Compound & Space group & System & Theory & Remark & Result & measured \\
\hline
BeZnSeTe & P3m1 & - & PBEsol & doubtful & direction-averaged optical dielectric constant 7.567; long-wavelength refractive index n∞ averaged over polarisation directions 2.751 & - \\
Cd2AlO4 & Fd-3m & - & PBE & - & formation energy per atom -1.45 eV/atom & - \\
LaBi & Fm-3m & on the lattice of LaSb & PBEsol & - & K0 66 GPa & LaBi (rock salt (B1), Fm-3m): bulk modulus 52 GPa (powder, high-pressure synchrotron XRD) \\
MnZnS2 & Cm & (001) in-plane biaxial strain of -0.5% & PBEsol & - & net spin moment 0.00 Bohr magnetons per atom & - \\
NaAgBr2 & P3m1 & keeping the NaAgCl2 lattice & vdW-DF2 & - & effective mass of electrons 0.29 m_0 & - \\
rock-salt NbC & Fm-3m & P = 3 GPa & BLYP & - & average volume per atom 11.6 Å^3/atom & NbC (Fm-3m) at ambient pressure: volume 11.16 Å³/atom (diffraction) \\
In2SSeTe & R3m & - & optB88-vdW & - & DOS near EF (about ±0.2 eV) 0.278 states/eV per atom & - \\
NdAlGe & I4_1md & - & LAK & - & average volume per atom 23.5 Å^3/atom & - \\
Zn2PI & P-6m2 & P = 0.5 GPa & revPBE & without LO-TO splitting & top zone-centre optical mode 222 cm-1 & - \\
ScMnBC & P4mm & - & PBEsol & - & DOS near EF (about ±0.2 eV) 0.707 states/eV per atom; spin polarization around the Fermi energy 14.74 %; maximum atom-resolved spin moment 1.167 μ_B & - \\
Ta2NbCN2 & P3m1 & - & PBE & - & ρλ product along [001] 105.2 10⁻¹⁶ Ω m² & - \\
VPt2Se4Te2 & C2/m & - & PBE+D3(BJ) & - & formation energy per atom -0.35 eV/atom & - \\